Calculated properties

At the GGA-PBE level, B4NPAs2 (space group R3m, No. 160) shows a volume of 11.5 Å³ per atom. At the GW (G0W0 from PBE) level, Y2HfTiO7 (space group Cm) (-3% biaxial strain in the (010) plane, other dimensions held) shows a calculated smallest direct gap of 6.354 eV. According to GGA-PBE, Sn2ZnSe3 (space group P-3m1, No. 164) (remark: without LO-TO splitting) has a highest zone-center phonon frequency of 156 cm⁻¹. At the GGA-PBEsol level, KMgYN2 (space group P-4m2) (at 3 GPa) shows a lattice constant a of 4.050 Å, a lattice constant c of 6.012 Å, a density of 3.037 g/cm³ and a mean distance to the nearest neighbour of 2.356 Å. According to GGA-PBE, K2AgLuCl6 (space group Fm-3m, No. 225) (pressure: 4 GPa) has a lattice constant a of 10.21 Å, a density of 3.578 g/cm³, a mean distance to the nearest neighbour of 2.744 Å, a shortest distance from K to its first shell of neighbours of 3.611 Å, a longest distance from K to its first shell of neighbours of 3.611 Å and a change in volume of -10.93 %. According to r²SCAN, TiZrO4 (space group Cmmm) (remark: doubtful) has a mean electron effective mass of 0.95 electron masses. At the r²SCAN level, Cu2PbGeO4 (space group P-3m1, No. 164) shows a calculated band gap of 0.00 eV. At the r²SCAN level, B2 ScAl shows a bulk modulus of 82 GPa. At the r2SCAN+rVV10 level, an atomically thin sheet of ScTeCl (constrained to the GaTeCl lattice) shows an electron affinity of 5.28 eV. At the PET-OMat-S (machine-learned potential) level, Ag2Y (space group Fd-3m) shows a formation energy of -0.19 eV per atom. As measured, Ag2Y (I4/mmm) has a formation enthalpy of -0.2757 eV/atom (high-temperature direct synthesis calorimetry). At the GGA-PBEsol level, GeSiAs2O (space group Cc) shows a lowest optical phonon at the zone centre (negative if imaginary) of 61.45 cm⁻¹. At the PBE+D3(BJ) level, TiZrS2Se2 (space group P3m1, No. 156) shows a formation energy of -1.36 eV per atom. At the GGA-PBEsol level, TaNbP2 (space group Imm2, No. 44) (remark: without LO-TO splitting) shows a highest zone-center phonon frequency of 400 cm⁻¹. At the GGA-PBEsol level, an atomically thin sheet of WMoS4 shows a formation energy of -0.95 eV per atom. According to LDA+U, Sr2Mn2O5 (space group Pbam, No. 55) (NSP calculation) (remark: doubtful: it includes the strain energy of another functional's geometry) has an energy relative to the ferromagnetic start of 3091 meV per Mn atom. At the GGA-PBE level, rutile TiO2 (space group P42/mnm) (-0.75% biaxial strain in the (001) plane) shows a volume of 10.6 Å³ per atom. In the lab, unstrained TiO2 (P42/mnm) shows a volume of 10.39 Å³/atom (300 K, diffraction). According to r²SCAN, CuPt-ordered InGaP2 has a volume of 22.9 Å³ per atom. According to GGA-PBEsol, high-temperature tetragonal niobyl phosphate (applied [001]–[100] shear of +6.75%) has a hole mass (harmonic mean over directions) of 2.187 m_e. According to r2SCAN+rVV10, LaIr3Si2 (space group P6/mmm, No. 191) (constrained to the LaIr3Ge2 lattice) has a density of states within about 0.2 eV of the Fermi level of 0.342 states/eV per atom. According to SevenNet-0 (machine-learned potential), W2VN3 (space group C2/m, No. 12) (remark: doubtful: it relaxed to a cell whose proportions differ from the given one's by over 8%) has a formation energy of -0.37 eV per atom. At the GGA-PBE level, CdHg4Se5 (space group I-4m2, No. 119) shows a density of 7.100 g/cm³, a mean distance to the nearest neighbour of 2.707 Å, a lattice constant a of 4.432 Å, a lattice constant c of 31.19 Å and a mean distance from the Hg site to its 4 nearest neighbours of 2.714 Å. At the PBEsol+D3(BJ) level, Janus SnSSe (space group P3m1) (-1% biaxial strain in the (0001) plane) shows a mean electron effective mass of 0.26 electron masses. At the HSE06@PBE level, MgZn2O3 (space group P3m1, No. 156) ((10-10) in-plane biaxial strain of +3%) shows a calculated band gap of 2.79 eV. Measurements on MgZn2O3 (alloy, P63mc) find a band gap of 3.99 eV (film, optical transmission). At the HSE level, cubic perovskite sodium metaniobate shows a calculated band gap of 2.99 eV. As measured, it has a band gap of 3.29 eV (cubic perovskite). At the GGA-PBE level, LaYGa2O6 (space group R32) shows a calculated smallest direct gap of 3.528 eV. According to DFT-LDA, Co2FeSi (space group Fm-3m, No. 225) (remark: without LO-TO splitting) has a highest zone-center phonon frequency of 335 cm⁻¹. At the SevenNet-0+D3(BJ) (machine-learned potential) level, HfZrGeTiO8 (space group I-4) shows a formation energy of -3.01 eV per atom. At the GGA-PBE level, LiFeP2O7 (space group P21) (-2% uniaxial strain along [001]) (remark: not the ground state) shows a largest spin moment on one atom of 4.079 μB, an energy relative to the unstrained cell of 1.604 meV/atom and a uniaxial stress, positive in tension of -1.941 GPa. When unstrained LiFeP2O7 (P21) is measured, the ordered moment is 4.6 μB (for Fe, at 1.5 K). At the MACE-MPA-0 (machine-learned potential) level, Nb4IrCu3 (space group P4/mmm, No. 123) shows a lowest optical phonon at the zone centre (negative if imaginary) of 75.02 cm⁻¹. According to r²SCAN, Ga4Al3N4P3 (space group Cm, No. 8) has a calculated band gap of 0.71 eV. According to CHGNet 0.3.0 (machine-learned potential), defect chalcopyrite cadmium gallium telluride ((001) in-plane biaxial strain of +1.2%) has a volume of 34.3 Å³ per atom. In the lab, unstrained CdGa2Te4 (I-4) shows a volume of 31.32 Å³/atom (diffraction). According to PBEsol+D3(BJ), Al2NP (space group P3m1, No. 156) (+2% (0001) biaxial strain, out-of-plane dimension fixed) (remark: without LO-TO splitting) has a highest zone-center phonon frequency of 632 cm⁻¹.